First-principles data

* NaPo [P4/mmm, tetragonal]: r2SCAN+rVV10 average volume per atom 30 Å3/atom
* KZrSnF7 [Cmcm, orthorhombic]: r2SCAN+rVV10 average volume per atom 17 Å3/atom [measured: KZrSnF7 (Pmna): volume = 15.50 Å³/atom (diffraction)]
* Y2GeI2 [R-3m, rhombohedral]: r2SCAN+rVV10 average volume per atom 32 Å3/atom
* InGa5 [I-4m2, tetragonal]: DFT (r2SCAN) average volume per atom 20 Å3/atom
* NaNiSe [P4/nmm, tetragonal], non-spin-polarized: DFT (r2SCAN) average volume per atom 18 Å3/atom
* MoAgZn6 [Fm-3m, cubic]: DFT (r2SCAN) average volume per atom 15 Å3/atom
* K2MgH4 [I4/mmm, tetragonal]: DFT (r2SCAN) average volume per atom 16 Å3/atom [measured: volume = 15.82 Å³/atom (diffraction)]
* ClO2F7 [C2, monoclinic]: r2SCAN+rVV10 average volume per atom 14 Å3/atom
* Ge2C [I41/amd]: DFT (r2SCAN) average volume per atom 15 Å3/atom
* Ti3O2S4 [C2/m, monoclinic]: DFT (r2SCAN) average volume per atom 18 Å3/atom
* ScAlSe2Br2 [P-3m1, trigonal]: r2SCAN+D4 average volume per atom 27 Å3/atom
* Zn(NH2)F [P212121, orthorhombic]: r2SCAN+rVV10 average volume per atom 9 Å3/atom